Q: What does r2SCAN give for Zn4PtBa (space group Pmma)?
A: The atomic volume is 21.2 A^3/atom.

Q: What does r²SCAN+U give for Sn3Mn3Te2O16 (space group Cm)?
A: The K/G is 2.19, the speed of sound (longitudinal) is 5.72 km/s, the shear-wave speed c_s is 3.05 km/s, the mean acoustic wave velocity is 3.40 km/s, the Θ_D is 433 K and the amorphous limit of the lattice thermal conductivity is 1.2 W m⁻¹ K⁻¹.

Task: estimate the r²SCAN+rVV10 result for NpPo (space group R-3m).
Answer: ⟨q_Bader⟩(Np) 1.32 e and ⟨q_Bader⟩(Po) -1.32 e

Task: estimate the r2SCAN result for LuCuSn (space group P63/mmc).
Answer: principal component of the electric field gradient at the lutetium site -4.94 ×10²¹ V/m², EFG asymmetry parameter η at the Lu site 0.00, modulus of the lutetium nuclear quadrupole coupling e²Qq/h 417 MHz, highest-frequency Lu NQR line 89.4 MHz, principal component of the electric field gradient at the copper site 2.93 ×10²¹ V/m² and EFG asymmetry parameter η at the Cu site 0.00

Task: estimate the r²SCAN+U+rVV10 result for CsLaCo2Br8 (space group R-3).
Answer: ⟨q_Bader⟩(Cs) 0.87 e, ⟨q_Bader⟩(La) 2.04 e, ⟨q_Bader⟩(Co) 1.09 e and ⟨q_Bader⟩(Br) -0.64 e

Task: estimate the HSE06 result for hexagonal potassium silicofluoride.
Answer: calculated lowest direct bandgap 9.97 eV and calculated band gap with SOC 9.96 eV
When K2SiF6 (Fm-3m) is measured, the optical gap is 9.6 eV (powder, 7.3 K, exciton peak in synchrotron VUV luminescence excitation spectrum).

Q: What does r²SCAN+U give for Na3NpO4 (space group Fmmm)?
A: The Bader volume averaged over Na sites is 8.1 Å³, the Bader volume averaged over Np sites is 15.7 Å³ and the Bader volume averaged over O sites is 16.4 Å³.

Task: estimate the r²SCAN+rVV10 result for YLaRb2S4 (space group P2/m).
Answer: electron effective mass along the b axis 0.60 m_e, electron effective mass along a direction 2° from [100] 0.62 m_e and effective mass of electrons at an angle of 2° to the normal of the ab plane 0.75 m_e

Task: estimate the r2SCAN result for Al3EuSrO7 (space group Cmm2).
Answer: Bader volume averaged over Sr sites 16.9 Å³, Bader volume averaged over Eu sites 15.7 Å³, Bader volume averaged over Al sites 3.5 Å³ and Bader volume averaged over O sites 16.4 Å³

Q: What does r²SCAN+rVV10 give for AmTlSe2 (space group R-3m)?
A: The atomic volume is 29.6 A^3/atom.

Task: estimate the r2SCAN result for Pt7InB2 (space group C222).
Answer: N(E_F) 0.39 per eV per atom

Task: estimate the HSE06 result for Am3BiO3 (space group C2/m).
Answer: calculated E_g 0.00 eV

Q: What does r2SCAN give for Sc2Ni2Rh4B (space group I4/mmm)?
A: The bulk modulus B_0 is 198 GPa.

Q: What does r2SCAN give for GeIrSe (space group P21/c)?
A: The principal component of the electric field gradient at the germanium site is -20.1 ×10²¹ V/m², the EFG asymmetry parameter η at the Ge site is 0.40, the modulus of the germanium nuclear quadrupole coupling e²Qq/h is 95.4 MHz, the highest-frequency Ge NQR line is 15.7 MHz, the principal component of the electric field gradient at the selenium site is -4.27 ×10²¹ V/m² and the EFG asymmetry parameter η at the Se site is 0.87.

Task: estimate the r²SCAN+U result for Mn5VP6O24 (space group P1).
Answer: shortest P–O bond length 1.49 Å, shortest Mn–O bond length 1.85 Å and shortest V–O bond length 1.85 Å

Q: What does r²SCAN+rVV10 give for BiSnLa (space group Cmcm)?
A: The bulk modulus B_0 is 57 GPa.

Task: estimate the r²SCAN+U result for FeRaTeO6 (space group P312).
Answer: Bader volume averaged over Ra sites 29.9 Å³, Bader volume averaged over Fe sites 7.1 Å³, Bader volume averaged over Te sites 8.7 Å³ and Bader volume averaged over O sites 15.5 Å³

Q: What does r2SCAN give for SnAuCa2 (space group P4/mmm)?
A: The N(E_F) is 0.42 per eV per atom.

Task: estimate the r2SCAN result for Co6Ge2C (space group P4/mmm).
Answer: ρλ along the worst axis 16.4 ×10⁻¹⁶ Ω m² and spin polarization P of the electric current 39 %

Q: What does r2SCAN give for AgBa5Si2 (space group I4/mcm)?
A: The magnetic polarization J is 0.017 T and the Fermi-level spin polarization is -22 %.

Q: What does r2SCAN give for Zn4La3Ca (space group P4/mmm)?
A: The interband part of Im ε(ω) at a photon energy of 0.5 eV is 76, the interband part of Im ε(ω) at a photon energy of 0.75 eV is 46, the interband part of Im ε(ω) at a photon energy of 1 eV is 31, the interband part of Im ε(ω) at a photon energy of 1.25 eV is 27, the interband part of Im ε(ω) at a photon energy of 1.5 eV is 23 and the interband part of Im ε(ω) at a photon energy of 2 eV is 20.

Q: What does r2SCAN give for Cu2RhSc8 (space group C2/m)?
A: The number of 3d electrons per scandium atom in filled states is 1.9, the DOS-weighted average of E − E_F over occupied Sc 3d states is -1.41 eV, the number of 4d electrons per rhodium atom in filled states is 8.4, the DOS-weighted average of E − E_F over occupied Rh 4d states is -3.03 eV, the number of 3d electrons per copper atom in filled states is 9.6 and the DOS-weighted average of E − E_F over occupied Cu 3d states is -3.54 eV.

Q: What does r2SCAN give for FeCu5Ga2 (space group P4/mmm)?
A: The atomic volume is 12.2 A^3/atom.

Task: estimate the r2SCAN result for GdB6 (space group Pm-3m).
Answer: ⟨ε_2^inter⟩ (800–2500 nm) 15

Q: What does HSE06 give for Hg2Cr2TaSe6 (space group C2/m)?
A: The calculated E_g is 0.00 eV.

Task: estimate the r²SCAN+rVV10 result for SnCrSe2 (space group P21/m).
Answer: Cr 3d contribution to N(E_F) in states per eV per Cr atom 0.15, Sn 5s contribution to N(E_F) in states per eV per Sn atom 0.092, Sn 5p contribution to N(E_F) in states per eV per Sn atom 0.34 and Se 4p contribution to N(E_F) in states per eV per Se atom 0.35

Q: What does r2SCAN give for Ru5MnSi4 (space group P4/mmm)?
A: The volume dependence of the magnetic moment, ∂ln m/∂ln V is 0.89 and the modulus of hydrostatic compression is 251 GPa.

Task: estimate the r²SCAN+rVV10 result for C12H11NO3 (space group P-1).
Answer: K/G 2.16, speed of sound (longitudinal) 3.66 km/s, shear-wave speed c_s 1.96 km/s, mean acoustic wave velocity 2.19 km/s, Θ_D 314 K and amorphous limit of the lattice thermal conductivity 0.98 W m⁻¹ K⁻¹

Q: What does r2SCAN give for ScZrFeRu (space group F-43m)?
A: The interband part of Im ε(ω) at a photon energy of 0.5 eV is 28, the interband part of Im ε(ω) at a photon energy of 0.75 eV is 13, the interband part of Im ε(ω) at a photon energy of 1 eV is 9.3, the interband part of Im ε(ω) at a photon energy of 1.25 eV is 12, the interband part of Im ε(ω) at a photon energy of 1.5 eV is 25 and the interband part of Im ε(ω) at a photon energy of 2 eV is 23.

Q: What does r²SCAN+rVV10 shifted to the HSE06 gap give for ScCuBaTe2S (space group Cmcm)?
A: The refractive index along the a axis at 589 nm is 3.43, the n_b(589 nm) is 3.27 and the refractive index for 589 nm light polarised parallel to the c-axis is 3.34.

Q: What does r²SCAN+rVV10 shifted to the HSE06 gap give for BiDyK2Se4 (space group P2/m)?
A: The n_∞ is 2.60, the high-frequency dielectric constant is 6.78, the 589 nm refractive index is 2.88, the zero-frequency electronic birefringence Δn(0) is 0.229, the birefringence at a wavelength of 589 nm is 0.359 and the E_onset (direct absorption, α = 1/μm) is 2.75 eV.

Task: estimate the r2SCAN result for Na4BiSc3S8 (space group R-3m).
Answer: atomic volume 21.1 A^3/atom